DFT results

Within MACE-MPA-0 (machine-learned potential), ZrSiS (space group P4/nmm, No. 129) (-0.5% biaxial strain in the (001) plane) is found to have an energy relative to the unstrained cell of 0.972 meV/atom and a mean in-plane stress, positive in tension of -1.847 GPa.
Within DFT (PBEsol), Zn$_{8}$S$_{5}$Se$_{3}$ (space group P3m1, No. 156) (+1% biaxial strain in the (0001) plane) is found to have a theoretical smallest direct gap of 1.407 eV.
ScSn$_{2}$BiO$_{6}$ (space group Imm2, No. 44) was studied in WC, where its theoretical smallest direct gap equals 0.869 eV.
Within r2SCAN+D3(BJ), 8H-SiC (space group P6$_{3}$mc, No. 186) (-1.5% uniaxial strain along [0001]) is found to have a mean electron mass of 0.38 m_e. Experimentally, unstrained SiC (α, wurtzite, P63mc) has an electron mass of 0.6 m_e.
Within DFT-LDA, Li$_{2}$ClI (space group Amm2, No. 38) is found to have a mean electron mass of 0.40 m_e.
Within r2SCAN meta-GGA, La$_{4}$LuSc$_{3}$O$_{12}$ (space group P$\bar{1}$, No. 2) is found to have a mean electron mass of 1.44 m_e.
Within DFT (PBE), a 2D sheet of Ga$_{2}$SeS (+2% biaxial strain in its plane) is found to have a mean distance to the nearest neighbour of 2.415 Å, a height between the outermost atoms of 4.850 Å, a shortest distance from Se to its first shell of neighbours of 2.500 Å and a longest distance from Se to its first shell of neighbours of 2.514 Å.
HfVTi$_{2}$O$_{8}$ (space group Pmm2, No. 25) was studied in DFT (PBEsol), where its volume equals 9.9 Å³/atom.
Fe$_{3}$CoMn$_{3}$ (space group Cm, No. 8) (-1% biaxial strain in the (100) plane) was studied in r2SCAN meta-GGA (remark: doubtful), where its density of states within about 0.2 eV of the Fermi level equals 1.438 states/eV per atom, its energy relative to the unstrained cell equals 2.921 meV/atom and its mean in-plane stress, positive in tension equals -4.746 GPa.
Within DFT (PBE), Mg$_{2}$CdIn$_{2}$SiO$_{8}$ (space group Cm, No. 8) (+0.8% biaxial strain in the (001) plane) is found to have a mean electron mass of 0.26 m_e.
Within r2SCAN meta-GGA, Ba2CuB2O6 (space group R-3m) (at 12 GPa) is found to have a net moment of 0.09 μB/atom.
CoAuGeSi (space group Pmn2$_{1}$, No. 31) (-3.6% biaxial strain in the (010) plane) was studied in DFT (PBEsol), where its lattice constant a equals 3.443 Å, its lattice constant b equals 5.733 Å, its lattice constant c equals 5.764 Å, its density equals 10.41 g/cm³, its mean distance to the nearest neighbour equals 2.357 Å and its shortest distance from Au to its first shell of neighbours equals 2.373 Å.
GeHfO$_{4}$ (space group P2$_{1}$, No. 4) was studied in HSE06@PBE, where its theoretical smallest direct gap equals 6.192 eV.
Within optB86b-vdW, VPt3Se8 (space group P-3m1) (+2% uniaxial strain along [1-100]) is found to have a net moment of 0.14 μB/atom.
GeSiO$_{4}$ (space group Cmmm, No. 65) (+2% uniaxial strain along [010]) was studied in DFT-LDA, where its energy relative to the unstrained cell equals 4.890 meV/atom and its uniaxial stress, positive in tension equals 9.742 GPa.
Within PBE+D3(BJ), LaAgOS (space group P3m1, No. 156) (+6.75% shear strain between [1-100] and [0001]) is found to have an energy relative to the unstrained cell of 1.978 meV/atom and a shear stress of 0.427 GPa.
Within PET-MAD-S 1.6 (machine-learned potential), GaAlNBi (space group Pmm2, No. 25) (remark: without LO-TO splitting) is found to have a top optical phonon of 743 cm-1.
A 2D sheet of Mo$_{3}$S$_{4}$Te$_{2}$ was studied in DFT (PBE) (remark: doubtful), where its ionization energy equals 4.82 eV.
In$_{2}$GaAlO$_{6}$ (space group P$\bar{6}$m2, No. 187) (-1.5% biaxial strain in the (11-20) plane) was studied in HSE06@PBE, where its theoretical band gap equals 3.26 eV.
TlPbBr$_{3}$ (space group Pm$\bar{3}$m, No. 221) was studied in DFT (PBEsol) (remark: without LO-TO splitting), where its top optical phonon equals 113 cm-1.
Within SevenNet-l3i5 (machine-learned potential), Co6HfZr2Si6 (space group C2/m) (+3% biaxial strain in the (100) plane, other dimensions held) is found to have an energy relative to the unstrained cell of 28.24 meV/atom and a mean in-plane stress, positive in tension of 10.41 GPa.
Within PBE+D3(BJ), AlBNP (space group P-6m2) (-1% biaxial strain in the (0001) plane) is found to have a lattice constant a of 3.126 Å, a lattice constant c of 6.505 Å, a density of 2.497 g/cm³, a mean distance to the nearest neighbour of 1.805 Å, a shortest distance from N to its first shell of neighbours of 1.805 Å and a longest distance from N to its first shell of neighbours of 1.805 Å.
Within r2SCAN meta-GGA, Ti$_{5}$VO$_{10}$ (space group Amm2, No. 38) is found to have a net moment of 0.31 μB/atom.
WMoO$_{6}$ (space group P4/nmm, No. 129) (+1% biaxial strain in the (110) plane, other dimensions held) was studied in DFT (PBEsol) (remark: without LO-TO splitting), where its top optical phonon equals 1026 cm-1.
Within r2SCAN meta-GGA, a sheet of NbWMoS6 (remark: doubtful: it includes the strain energy of another functional's geometry) is found to have an energy of formation of -1.02 eV/atom.
Within DFT (PBEsol), TaNb3 (space group Fm-3m) (+1% biaxial strain in the (001) plane) is found to have a density of 10.79 g/cm³, a mean distance to the nearest neighbour of 2.843 Å, a shortest distance from Nb to its first shell of neighbours of 2.843 Å, a longest distance from Nb to its first shell of neighbours of 2.843 Å and a strain normal to the (001) plane of -1.084 %.
Within DFT-LDA, HgCdSTe (space group P3m1) (+1.5% uniaxial strain along [11-20]) (remark: without LO-TO splitting) is found to have a top optical phonon of 273 cm-1.
hexagonal close-packed Ag was studied in r2SCAN meta-GGA, where its density of states within about 0.2 eV of the Fermi level equals 0.259 states/eV per atom and its mean Fermi velocity equals 14.40 10⁵ m/s.
Cd$_{2}$Hg$_{2}$ZnTe$_{5}$ (space group Imm2, No. 44) was studied in Stillinger-Weber (force field), where its lowest optical phonon at the zone centre (negative if imaginary) equals 32.05 cm⁻¹.
Within r2SCAN meta-GGA, ferroelectric LiNbO3 (space group R3c) (-3% uniaxial strain along [1-100]) (remark: without LO-TO splitting) is found to have a top optical phonon of 894 cm-1. When unstrained LiNbO3 (R-3) is measured, the highest zone-centre phonon is 738 cm⁻¹ (powder, Raman scattering).
Within DFT (PBE), MoCo$_{2}$NiSi$_{8}$ (space group R3m, No. 160) is found to have an energy of formation of -0.32 eV/atom.
Within GW (G₀W₀@PBE), WMoSe$_{3}$Te (space group P3m1, No. 156) (-0.75% uniaxial strain along [11-20]) (remark: doubtful) is found to have a theoretical band gap of 1.01 eV.